Computed values

[linear response in r2SCAN] SmZn2 [Imma]: λ_e-ph = 0.70
[Boltzmann equation in the hybrid HSE06+D3] PdSeS [P212121], temperature: 300: mean phonon thermal conductivity at 300 K from Boltzmann transport with the HSE06 hybrid functional = 17.37 W m-1 K-1, κ_L along the lowest-κ direction at 300 K (HSE06, BTE) = 3.91 W m-1 K-1, κ_L anisotropy (max/min) at 300 K from the HSE06 phonon BTE = 6.62, mode-averaged relative phonon linewidth ⟨Γ/ω⟩ (HSE06 + BTE, 300 K) = 0.58 %, ratio of coherences' conductivity κ_C to total lattice thermal conductivity at 300 K (Boltzmann equation, HSE06) = 0.39 %
[r2SCAN+U] Ca2TaMoO6 [P21/c]: magnetic moment per atom = 0.00 μ_B/atom
[Boltzmann equation in r2SCAN, with Bi's mass set to 40] mullite-type Bi₂Al₄O₉, temperature: 300, mass of: Bi, mass: 40.0: r2SCAN Boltzmann-transport lattice thermal conductivity κ_lat at 300 K, averaged over x, y and z, with the mass of one element artificially changed = 10.49 W m-1 K-1, r2SCAN Boltzmann-transport lattice thermal conductivity κ_l along the best-conducting direction at 300 K after mass substitution on one element = 12.21 W m-1 K-1, lattice thermal conductivity along the least conductive direction at 300 K (BTE, r2SCAN, one element's atomic mass modified) = 8.45 W m-1 K-1, κ_L,max/κ_L,min at 300 K (r²SCAN, BTE, mass of one element modified) = 1.44, mean phonon thermal conductivity of the isotopically pure crystal at 300 K from the Boltzmann transport equation in r2SCAN, with the mass of one element altered = 10.54 W m-1 K-1, mean fractional linewidth ⟨Γ/ω⟩ at T = 300 K from the phonon BTE (r2SCAN, one element assigned a different mass) = 1.14 %
[DFT (r2SCAN)] Tb₂Co₃Ge₅ [Ibam, orthorhombic]: V/N = 16.1 Å³ per atom
[r2SCAN, from the optical spectrum] TiHg [P4/mmm, tetragonal]: intraband plasma energy ħω_p = 4.37 eV
[r2SCAN+rVV10] Ca₂LaZn [Cmcm, orthorhombic]: computed band gap = 0.00 eV
[DFT (r2SCAN)] LiCaAl3N4 [I41/a]: bulk modulus B_0 = 133 GPa
[DFT (r2SCAN)] ThMg(110) slab [Pm3̄m, cubic]: surface formation energy = 1.09 J/m2
[G0W0 from r2SCAN] MgBe₂ [P6/mmm, hexagonal]: excited-electron lifetime at 2 eV from one-shot GW = 8.5 fs, inelastic mean free path (IMFP) of 2 eV electrons from G₀W₀ = 9.1 nm, inelastic mean free path (IMFP) of 5 eV electrons from G₀W₀ = 2.1 nm, inelastic lifetime τ of 2 eV holes in the G0W0 approximation = 5.4 fs, hole λ_inel (2 eV, G₀W₀) = 5.4 nm
[DFT (r2SCAN)] Mn2Pd9Sb [P4/mmm]: mass density = 10.75 g/cm^3, energy relative to competing phases = 13 meV per atom, crystal binding energy relative to isolated atoms = 4.20 eV/atom, N(E_F) = 0.64 per eV per atom
[hybrid DFT (HSE06)] Li3Zn3Ti6O16 [P21]: magnetic moment per atom = 0.00 μ_B/atom
[r2SCAN+rVV10] AlGeSe3 [P-31m]: max. principal κ_L (300 K, BTE, r2SCAN) = 8.76 W m-1 K-1
[r2SCAN+rVV10] SbSiSe [P1̄, triclinic]: magnetic moment per atom = 0.00 μ_B/atom
[DFT (r2SCAN)] Ba₃CaIr₂O₉(0001) slab [P3̄m1, trigonal]: WF = 1.89 eV
[hybrid DFT (HSE06)] CdSiP₂ chalcopyrite: computed E_g^dir = 2.01 eV, computed band gap with SOC = 2.00 eV [measured: smallest direct gap 2.65 eV (chalcopyrite, 293 K, thermoreflectance), band gap 2.2 eV]
[an independent-particle absorption spectrum (r2SCAN, shifted to HSE06's gap)] Rb₃Nb(O₂)₄ [I4̄2m, tetragonal], gap: HSE06, wavelength: 589, thickness: 500: computed absorption onset relative to the band gap = 0.23 eV, index of refraction n for 589 nm light = 1.71, birefringence at a wavelength of 589 nm = 0.070
[HSEsol] InSbTe₃ [R3m, rhombohedral]: V/N = 31.2 Å³ per atom
[Boltzmann equation in PET-MAD, on a structure that the potential relaxed and DFT didn't] Y2NS [R-3m], temperature: 300 (remark: without scattering by electrons; metallic, and in good metals electrons carry most of the heat; the lattice part leaves out scattering by electrons, so may be too high): average κ_L at 300 K (MLIP, BTE) = 13.27 W m-1 K-1, phonon thermal conductivity in the direction of highest conductivity at 300 K from Boltzmann transport calculations with an ML potential = 13.85 W m-1 K-1, κ_L along the lowest-κ direction at 300 K (MLIP, BTE) = 12.09 W m-1 K-1, ratio of maximum to minimum directional lattice thermal conductivity at 300 K from the Boltzmann transport equation with a machine learning interatomic potential = 1.15, directionally averaged lattice thermal conductivity κ_L of the isotopically pure crystal at 300 K from the phonon BTE with an ML potential = 13.32 W m-1 K-1, κ_lat (a axis, 300 K, MLIP-BTE) = 13.85 W m-1 K-1
[DFT (r2SCAN)] NbW₂ [Fmmm, orthorhombic]: mass density = 15.49 g/cm^3, energy relative to competing phases = 12 meV per atom, crystal binding energy relative to isolated atoms = 7.50 eV/atom, N(E_F) = 0.43 per eV per atom
[DFT (r2SCAN)] Hf4N3 [R-3m]: mass density = 13.55 g/cm^3, crystal binding energy relative to isolated atoms = 7.38 eV/atom, N(E_F) = 0.291 per eV per atom
[DFT (r2SCAN)] Ca₃Bi₄O₁₂ [Im3̄m, cubic]: magnetic moment per atom = 0.00 μ_B/atom
[r2SCAN with the coupling to phonons] PdAu₇ [Fm3̄m, cubic]: Sommerfeld constant γ from r2SCAN = 5.90 mJ/(mol K²)
[DFT (r2SCAN)] CaScPd₂ [P4/mmm, tetragonal]: magnetic moment per atom = 0.00 μ_B/atom